Simulation summary

compound  symmetry  system  functional  result  measured
AgCu2Al  #187  -  mBEEF  mean density of states in a window of roughly ±0.2 eV centred on E_F 0.207 states/eV per atom; average v_F 9.888 10⁵ m/s  -
Sr2ZrTiO6  C2/m  +0.8% biaxial strain in the (001) plane  rMS-RPBEl  strain energy E_s 1.325 meV/atom; ⟨σ_∥⟩ (tension positive) 2.286 GPa  -
Lu2AgSn  #225  -  r2SCAN-L  mean density of states in a window of roughly ±0.2 eV centred on E_F 0.921 states/eV per atom; average v_F 3.301 10⁵ m/s  -
NbPtAg4  #216  -  r2SCAN meta-GGA  mean density of states in a window of roughly ±0.2 eV centred on E_F 0.675 states/eV per atom  -
CsAgC2  #12  -  r2SCAN meta-GGA  mean atomic volume 30.4 Å^3/atom  -
K3InI4  #139  +1% uniaxial strain along [100]  DFT (PBEsol)  mean atomic volume 42.4 Å^3/atom  -
TaNi2Ga  P4/mmm  -  vdW-DF-C09  mean atomic volume 12.9 Å^3/atom  TaNi2Ga (Fm-3m): volume = 13.05 Å³/atom (diffraction)
ordered Cd0.75Hg0.25Te  #6  -  r2SCAN meta-GGA  calculated E_g 0.67 eV  Cd0.75Hg0.25Te (alloy, F-43m): optical gap = 1.03 eV (film, electrodeposited, annealed at 300 C, optical absorption)